Simulation summary

Calculations on rhombohedral ordered Sc0.5In0.5N (R-3m) (under uniaxial strain of -0.75% in the [0001] direction) with PBEsol yield a computed smallest direct gap of 2.285 eV.
Calculations on hexagonal MoP (P-6m2) (under uniaxial strain of +0.8% in the [11-20] direction) with PBE yield a density of states within about 0.2 eV of the Fermi level of 0.412 states/eV per atom, a mean Fermi velocity of 5.949 10⁵ m/s, an energy relative to the unstrained cell of 0.756 meV/atom and a uniaxial stress, positive in tension of 2.134 GPa.
With PBE, we obtain for W (Im-3m) a volume of 16 Å³/atom. In experiments on it, the volume is 15.85 Å³/atom (diffraction).
With PBEsol, we obtain for Hf4Al3 (P6/mmm) a volume of 19 Å³/atom.
Calculations on tetragonal CuF (I4/mmm) with r²SCAN yield a lattice constant a of 3.015 Å, a lattice constant c of 10.23 Å, a density of 5.896 g/cm³, a mean distance to the nearest neighbour of 2.152 Å and a shortest distance from Cu to another atom of 2.152 Å.
Calculations on GeSi9 (Imm2) with PBEsol yield a computed smallest direct gap of 0.650 eV.
With PBE, we obtain for hexagonal CuNi (P-6m2) (under an applied pressure of 7.5 GPa) a lattice constant a of 2.478 Å, a lattice constant c of 4.115 Å, a density of 9.273 g/cm³, a mean distance to the nearest neighbour of 2.478 Å, a shortest distance from Ni to its first shell of neighbours of 2.478 Å and a longest distance from Ni to its first shell of neighbours of 2.506 Å.
With EAM (force field), we obtain for CsCl-type AuMg (under uniaxial strain of +2.4% in the [001] direction) a volume of 19 Å³/atom. Experimentally, unstrained AuMg (Pm-3m) has a volume of 17.48 Å³/atom (diffraction).
With SCAN, we obtain for orthorhombic PdNiSn2 (Pmn21) (remark: doubtful: it includes the strain energy of another functional's geometry) a formation energy of -0.3 eV/atom.
Calculations on rutile NbO2 (P42/mnm) with PBE yield a volume of 12 Å³/atom. When NbO2 (I41/a) is measured, the volume is 11.72 Å³/atom (diffraction).
Calculations on orthorhombic B4N3P (Imm2) with GFN1-xTB (tight binding) (remark: without LO-TO splitting) yield a highest zone-center phonon frequency of 1497 cm-1.
With SCAN, we obtain for pyrite-type PdSe2 (-3% strain along the [111] axis, no transverse cell relaxation) a density of states within about 0.4 eV of the Fermi level of 0.534 states/eV per atom.
Calculations on rhombohedral ordered ScIn0.5Al0.5O3 (R3) (biaxial ε_∥ = +1%, (0001) plane) with PBEsol (remark: doubtful) yield a hole mass (harmonic mean over directions) of 1.721 m_e.
With PBE, we obtain for tetragonal GdPd2P2 (I4/mmm) (in the CaPd2P2 lattice) a lowest optical phonon at the zone centre (negative if imaginary) of 71.93 cm⁻¹.
With r2SCAN+rVV10, we obtain for orthorhombic ordered SnW0.5Mo0.5Se4 (Imm2) (under uniaxial strain of -1.2% in the [001] direction) a density of states within about 0.4 eV of the Fermi level of 0.196 states/eV per atom, an energy relative to the unstrained cell of 1.442 meV/atom and a uniaxial stress, positive in tension of -1.495 GPa.
Calculations on tetragonal SMoO6 (P4212) with PBEsol yield a mean electron effective mass of 0.93 m_e.
Calculations on layered hexagonal AlN (P63/mmc) (ε_biax = +1.5% in the (10-10) plane, all other strains zero) with r²SCAN yield a static dielectric constant of 38. In the lab, unstrained AlN (wurtzite, P63mc) shows a static permittivity of 8.5 (300 K).
With GW (G0W0 from PBE), we obtain for hexagonal ordered Sr0.5Ca0.5O (P-6m2) (under uniaxial strain of +2% in the [1-100] direction) a computed smallest direct gap of 4.699 eV.
With PBEsol, we obtain for δ-HAlO2 (Pnnm) (remark: doubtful; without LO-TO splitting) a highest zone-center phonon frequency of 1598 cm-1. Experimentally, HAlO2 (boehmite, orthorhombic, Cmc21) has a highest zone-centre phonon of 3290 cm⁻¹ (powder, 300 K, FTIR).
With PET-OMat-S (machine-learned potential), we obtain for RuPdGe2 (P21) a volume of 15 Å³/atom.
Calculations on trigonal Sn2CdTe3 (P-3m1) (in the Sn2GeTe3 lattice) with PBE (remark: doubtful) yield a density of states within about 0.2 eV of the Fermi level of 0.113 states/eV per atom.
With PBE+D3(BJ), we obtain for CaAgAs (P63/mmc) a bulk modulus of 60 GPa.
With r²SCAN, we obtain for rhombohedral TiHfCN (R3m) (in the TiTaCN lattice) a computed band gap of 0.0 eV.
With PBE, we obtain for monoclinic Sn3Ge4Te7 (C2/m) (biaxial ε_∥ = -3%, (010) plane) an energy relative to the unstrained cell of 17.90 meV/atom and a mean in-plane stress, positive in tension of -3.366 GPa.